Calculations on Cd6S2SeTe3 (Cm) (ε_biax = +2% in the (001) plane) with Stillinger-Weber (force field) yield a volume of 30.4 Å³ per atom.
With r2SCAN, we obtain for CdNi4Y (F-43m) a volume of 14.1 Å³ per atom.
With HSE06+D3, we obtain for Ne (P63/mmc) (remark: doubtful: two programs disagree under rVV10) a volume of 17.8 Å³ per atom.
With r²SCAN+rVV10, we obtain for CrIBr2 (C2) (moments aligned ferromagnetically) a volume of 29.7 Å³ per atom.
Calculations on BiAgCa (P63mc) with LDA+SOC yield a volume of 24.6 Å³ per atom.
With PET-OMat-S (machine-learned potential), we obtain for Ti5Co4Ag (P4/mmm) (+1.5% uniaxial strain along [110]) a volume of 14.1 Å³ per atom.
Calculations on PtCo2Ti3Si3 (Cm) with PBEsol yield a volume of 14.5 Å³ per atom.
Calculations on SnAl2ZnN4 (Pm) with PET-OMAD-S (machine-learned potential) yield a volume of 11.9 Å³ per atom.
Calculations on Mo2TaZrS8 (Pmm2) (ε_biax = -1% in the (010) plane) with r²SCAN+rVV10 yield a volume of 19.1 Å³ per atom.
With r2SCAN, we obtain for UNa2F8 (I4/mmm) a volume of 14.4 Å³ per atom.
With r2SCAN, we obtain for Ta2P (I4/mcm) a volume of 15.4 Å³ per atom.
Calculations on PbBiSbB2O7 (R3) with r2SCAN yield a volume of 13.6 Å³ per atom.
With PBEsol, we obtain for NiCo3Ta2Si6 (R3m) (P = 9 GPa) a volume of 13.1 Å³ per atom.
In the lab, NiMg2 (P6222) shows a volume of 17.25 Å³/atom (diffraction). Calculations on NiMg2 (Fm-3m) with PET-OMat-S (machine-learned potential) yield a volume of 19.1 Å³ per atom.
Calculations on PbCdSn4S6 (P2/m) (at 6 GPa) with MACE-MPA-0 (machine-learned potential) yield a volume of 22.6 Å³ per atom.
Calculations on LiTlO (C2/m) with rVV10 yield a volume of 17.1 Å³ per atom.
Calculations on NbBaP2 (R-3m) with PET-OMAD-S (machine-learned potential) yield a volume of 21.8 Å³ per atom.
Calculations on RuScRb2O6 (Fm-3m) with PBEsol yield a volume of 12.9 Å³ per atom.
With PBEsol, we obtain for ZnMg3S4 (P-43m) a volume of 21.7 Å³ per atom.
With r²SCAN+rVV10, we obtain for Bi2SbTe3 (P-3m1) a volume of 34.3 Å³ per atom.
Calculations on Zr8W (I4/mmm) with r2SCAN yield a volume of 22.2 Å³ per atom.
Calculations on W2O5 (C2/c) (ε_biax = -2% in the (001) plane) with AM05 yield a volume of 11.5 Å³ per atom.
With Hartree-Fock, we obtain for V4MgCaO10 (Amm2) a volume of 13.6 Å³ per atom.
Calculations on Ca2GeS4 (P21/m) (+2.4% uniaxial strain along [001]) with PET-MAD-S 1.6 (machine-learned potential) yield a volume of 23.3 Å³ per atom.
With r2SCAN, we obtain for Al7Ti (Fm-3m) a volume of 15.9 Å³ per atom.
Calculations on Hg3Cd5S8 (P3m1) (P3m1-ordered, unlike-pair fraction 38%) with BEEF-vdW yield a volume of 27.1 Å³ per atom.
With HSE06, we obtain for cubic MnCaO3 (remark: not the ground state) a volume of 10.3 Å³ per atom.
Calculations on CuCoY4S2 (Amm2) with PBEsol yield a volume of 20.3 Å³ per atom.
Calculations on NbW2Al (I41/amd) with PBEsol yield a volume of 15.9 Å³ per atom.
Calculations on CoGe (P63/mmc) with PET-OMat-S (machine-learned potential) yield a volume of 13.8 Å³ per atom.
Calculations on MoTi2Ge6 (C222) (ε_biax = -0.5% in the (001) plane) with r²SCAN+SOC yield a volume of 15.3 Å³ per atom.
With PET-MAD-S 1.6 (machine-learned potential), we obtain for Zr3Cd2O8 (C2/m) (ε_biax = +0.5% in the (010) plane) a volume of 14.2 Å³ per atom.